revPBE run on NiPdCoMn (space group Pmm2, #25) finished: density of electronic states g(E) within roughly 0.2 eV on either side of the Fermi level = 0.711 states/eV per atom, average electron speed at the Fermi level = 3.140 10⁵ m/s, DOS spin polarization near E_F = -49.75 %, highest spin moment of any atom = 3.387 Bohr magnetons
PBEsol run on La2PbZrO6 (space group R32) finished: calculated density = 6.564 g/cm³, ⟨d_NN⟩ = 2.174 angstrom, length of lattice vector a = 6.191 angstrom, c-axis length = 15.37 angstrom, mean bond length between the La site and its 6 nearest neighbours = 2.398 angstrom
Stillinger-Weber (force field) run on Cd₅S₃SeTe (space group Imm2, #44) finished: lowest q = 0 optical phonon frequency ν_opt (minus sign if imaginary) = 54.11 cm-1
RPBE run on MgZn2O3 (space group Cmc21), +1.5% shear strain between [010] and [100] finished: theoretical E_gap = 1.77 eV; vs experimental value: MgZn2O3 (alloy, P63mc): band gap = 3.99 eV (film, optical transmission)